DFT results

At the DFT (PBE) level, orthorhombic BFeRe (Pnma) shows a bulk modulus of 353 GPa.

At the HSE06 hybrid DFT level, tetragonal Au2PbSe2 (I4_1/amd) shows a calculated least direct gap of 1.36 eV.

At the HSE06 hybrid DFT level, tetragonal B2BeO4 (I-42d) shows a calculated least direct gap of 9.94 eV and a density of 3.45 g/cm³.

According to r²SCANh, CuAl2PN4 (P-42m) has a calculated band gap of 2.96 eV.

According to r2SCAN meta-GGA, monoclinic BBi2HO5 (Cm) has an energy of formation of -1.59 eV per atom.

According to r²SCAN+U, monoclinic Cl6CrPd (C2) has a volume of 24.1 Å³ per atom.

According to r²SCAN+rVV10, trigonal FeIY (P-3m1) (remark: the magnetic order is undecided) has a largest atomic moment of 1.82 μB, a magnetisation of 0.17 T, a size of the spin polarisation at Fermi level of 64 % and a lead of parallel spins over the best other order of 0.0 meV per magnetic atom.

At the r²SCAN+rVV10 level, tetragonal AuBi2Sm (P4/nmm) shows an energy of formation of -0.64 eV per atom.

At the r²SCAN+rVV10 level, rhombohedral Cl2Zn (R-3m) shows a density of 3.60 g/cm³ and a cohesive energy of 2.84 eV/atom. Measurements on Cl2Zn (phase not stated) find a cohesive energy of 789.14 kJ/mol (standard enthalpy of atomisation at 298 K). Measurements on Cl2Zn (tetragonal) find a density of 2.907 g/cm³.

According to r2SCAN meta-GGA, trigonal AgMnNaTe2 (P3m1) has an energy of formation of -0.63 eV per atom.

At the r2SCAN meta-GGA level, NiAuBi2 (P-3m1) shows a bulk modulus of 89 GPa.

According to HSE06 hybrid DFT, monoclinic Na4NiP4Pd (C2/m) has a calculated least direct gap of 1.22 eV.

According to r2SCAN meta-GGA, rhombohedral CaCu3Mn3O12Ru (R-3) has a volume of 9.5 Å³ per atom.

At the r2SCAN meta-GGA level, monoclinic H4Mg2Ni (C2/m) shows a net moment of 0.00 μB per atom.

According to r²SCAN+rVV10, TlSbSe2 (P21/c) has a bulk modulus of 20 GPa.

At the r²SCAN+rVV10 level, Ba2OI2 (Ibam) shows an energy of formation of -2.51 eV per atom.

At the r²SCAN+U level, tetragonal F4LiTl (I4_1/a) shows a volume of 11.8 Å³ per atom.

According to r2SCAN meta-GGA, trigonal CuNiO2 (P3_121) (remark: the magnetic order is undecided) has a net moment of 0.00 μB per atom.

At the r²SCAN+rVV10 level, tetragonal In2Rb2Tl (I4/mmm) shows a volume of 36.9 Å³ per atom.

At the r²SCAN+U level, monoclinic Fe2O5Ti (Cc) shows a volume of 10.5 Å³ per atom. When Fe2O5Ti (C2/c) is measured, the volume is 10.43 Å³/atom (diffraction).

According to r2SCAN meta-GGA, Cs2AgF6 (I4/mmm) has a density of 4.36 g/cm³, an energy above competing phases of -36 meV/atom and a cohesive energy of 3.09 eV/atom.

At the r2SCAN meta-GGA level, rhombohedral GeMg5Sb2 (R-3m) shows a density of 3.72 g/cm³, an energy above competing phases of 13 meV/atom and a cohesive energy of 2.63 eV/atom.

At the r2SCAN meta-GGA level, HgNiMn2Se4 (Pmn21) shows a net moment of 1.00 μB per atom.

At the r2SCAN meta-GGA level, tetragonal At4InK (I4_1/a) shows an energy of formation of -0.81 eV per atom.

At the HSE06 hybrid DFT level, monoclinic F6O3Ra5 (Cm) shows a calculated band gap of 4.33 eV.

At the HSE06 hybrid DFT level, Ba2HfMoO6 (P4/mmm) shows an energy of formation of -2.92 eV per atom.

At the r2SCAN meta-GGA level, NaMoOF2 (C2/c) shows a largest atomic moment of 1.45 μB, a magnetisation of 0.00 T and a lead of parallel spins over the best other order of -234.1 meV per magnetic atom.

According to r2SCAN meta-GGA, LuNiP (I41md) has a bulk modulus of 143 GPa.

According to DFT (PBE), MnSiB (Cmcm) (no spin) has a calculated band gap of 0.00 eV.

According to DFT (PBE), trigonal Mn2O6W (P-31c) has an energy of formation of -1.83 eV per atom.

According to DFT (PBE), tetragonal InPbRh4Sm2 (P4/mmm) (remark: 4f moments left out) has a net moment of 0.00 μB per atom.

According to r²SCAN+U, monoclinic CrO5SrV (C2/c) has an energy of formation of -2.69 eV per atom.